Crystal, Space group, System, Functional, Cell volume per atom [Å^3/atom], lab value
monoclinic Ta2ScYO8, P2, +1.5% biaxial strain in the (010) plane, PET-OMat-S (machine-learned potential), 12.7, -
otavite (CdCO3), R-3c, +0.75% biaxial strain in the (10-10) plane, PBE, 12.2, unstrained CdCO3 (R-3c): volume = 11.39 Å³/atom (diffraction)
Mg4PbSiO8, F-43m, -, MACE-MPA-0 (machine-learned potential), 11.1, -
orthorhombic Cu3Ni, Pmmm, -1.2% biaxial strain in the (001) plane, PBE, 11.5, -
tetragonal VTaSc2O8, I-4, -, PBEsol, 10.5, -
orthorhombic Ga2WB2, Imm2, -1.6% biaxial strain in the (100) plane, PBE, 12.6, -
alpha-gallium orthophosphate, -, -1.2% biaxial strain in the (0001) plane, PBE, 13.3, "unstrained GaPO4 (P3121): volume = 12.74 Å³/atom (293 K, diffraction)"
tetragonal Ni4TiAs2, P4_2/mnm, +3% uniaxial strain along [110], PBE, 13.2, -
trigonal ordered W0.75Mo0.25STe, P3m1, -, rev-vdW-DF2, 21.4, -
cubic AuCa2As, Fm-3m, +3% biaxial strain in the (110) plane, PBEsol, 23.7, -
tetragonal WSnO5, I4mm, at 6 GPa, PBE, 17.9, -
tetragonal AlTiBi2O6, P4/mmm, -, MACE-MPA-0 (machine-learned potential), 11.8, -